First-principles data

Pt₄S₃Se₃Te₂ [Pm] by PBE+D3(BJ) => formation energy from the elements -0.2 eV/atom
Tm₂Ni₃Si₅ [Ibam] by GGA-PBE => formation energy from the elements -0.8 eV/atom
Ti4GeC3 [P-43m] by r²SCAN+rVV10 => V/N 15 Å³/atom
Y2InGaS6 [P-6m2] by GGA-PBEsol => V/N 23 Å³/atom
Na3Tl2CoO4 [Pmn21] by r²SCAN => largest on-site spin moment 2.870 μB
Zn4SSe2Te [Pmm2] by HSE03 => computed VBM–CBM gap 2.0 eV
cubic perovskite LaFeO₃ by PBEsol+U (remark: doubtful) => V/N 12 Å³/atom [lab value: LaFeO3 (Pnma): volume = 12.10 Å³/atom (50 K, diffraction)]
LaInSb [I41md], at 1 GPa by GGA-PBE => V/N 31 Å³/atom